| crystal | space group | case | functional | remark | result | experimental value |
|---|---|---|---|---|---|---|
| In3AlGaN2As3 | Cm | - | LDA | - | calculated band gap 0.00 eV | - |
| 2H-carborundum | P63mc | -1% isotropic strain within the (0001) plane | PBEsol | - | strain normal to the (0001) plane 0.211 % | - |
| SnS2 | Fd-3m | +1% biaxial strain in the (001) plane | PBE | - | calculated band gap 1.16 eV | SnS2 (P-3m1): band gap = 2.28 eV (single crystal, p-type, halogen-free vapor transport, 5% excess sulfur) |
| tetragonal BaTi3O6 | P4/mmm | - | PBE+U | - | calculated band gap 0.70 eV | - |
| Mg4SSeTe2 | Pm | Pm order with 62% unlike pairs | r2SCAN+D4 | - | calculated band gap 2.76 eV | - |
| tetragonal K2TaNbO6 | P4/mmm | - | PBE | - | lowest optical phonon at the zone centre (negative if imaginary) -219.3 cm⁻¹; mean electronic relative permittivity 5.999; long-wavelength refractive index (mean over directions) 2.449 | KTa0.5Nb0.5O3 (alloy): refractive index = 2.275 (film, at 488 nm) |
| tetragonal SrPbTi2O6 | I4mm | - | rSCAN | doubtful: it includes the strain energy of another functional's geometry | energy of formation -3.03 eV per atom | - |
| monoclinic PbCdSnTe3 | Cm | uniaxially strained by +4.5% along [100] | PBEsol | - | calculated band gap 0.00 eV | - |
| hexagonal cadmium monosulfide | P63/mmc | uniaxially strained by +1% along [11-20] | HSE06@PBE | - | calculated band gap 1.62 eV | unstrained CdS (hexagonal (greenockite)): band gap = 2.42 eV (direct) |
| Ge2AsScO5 | P3m1 | - | rev-vdW-DF2 | - | energy of formation -1.61 eV per atom | - |
| monoclinic SiGe5N8 | Pm | +1% isotropic strain within the (001) plane | LDA | doubtful | hole mass (harmonic mean over directions) 1.719 m_e; energy relative to the unstrained cell 2.461 meV/atom | - |
| Mn2STe | R-3m | +2.4% uniaxial strain along [0001] | WC | - | mean Fermi velocity 2.069 10⁵ m/s; largest spin moment on one atom 3.724 μB | - |
| orthorhombic silicon(IV) oxide | Ima2 | +2% isotropic strain within the (001) plane | PBEsol | - | volume 19.1 Å³ per atom | unstrained SiO2 (P3221): volume = 13.03 Å³/atom (diffraction) |
| dhcp aluminium | P63/mmc | +1% isotropic strain within the (0001) plane | revPBE | - | density of states within about 0.2 eV of the Fermi level 0.417 states/eV per atom; mean Fermi velocity 12.89 10⁵ m/s | - |
| rock salt yttrium monobismuthide | Fm-3m | - | PBE | - | density of states within about 0.2 eV of the Fermi level 0.150 states/eV per atom; mean Fermi velocity 7.116 10⁵ m/s; shear modulus (Hill average) 30.80 GPa; Young's modulus (Hill average) 78.05 GPa; elastic constant C11 132.4 GPa; elastic constant C12 17.60 GPa | - |
| ZrSSe | - | sheet | PBE | - | ionization potential 5.84 eV | - |
| orthorhombic Y3NbO7 | Cmmm | - | PBE | - | volume 13.6 Å³ per atom | - |
| germanium(II) telluride | - | 2D sheet | PBEsol | - | lowest optical phonon at the zone centre (negative if imaginary) 23.15 cm⁻¹ | - |
| Zr2GeSiO8 | I-4 | -1% uniaxial strain along [100] | rigid-ion Morse (force field) | - | volume 10.2 Å³ per atom | - |
| tetragonal Ba2RuNbO6 | P4/mmm | - | PW91 | doubtful: it includes the strain energy of another functional's geometry | energy of formation -2.53 eV per atom | - |
| tetragonal MnAl3N | P4/mmm | - | PBEsol | - | net moment 0.53 μB per atom | - |
| cubic perovskite BiGaO3 | - | - | optB88-vdW | - | mean electron mass 0.20 electron masses | - |
| orthorhombic scandium monogermanide | Cmcm | +0.5% isotropic strain within the (100) plane | MACE-MPA-0 (machine-learned potential) | - | energy relative to the unstrained cell 0.519 meV/atom; mean in-plane stress, positive in tension 0.857 GPa | - |
| Al2PSb | P4/mmm | - | PBEsol | - | energy of formation -0.01 eV per atom | - |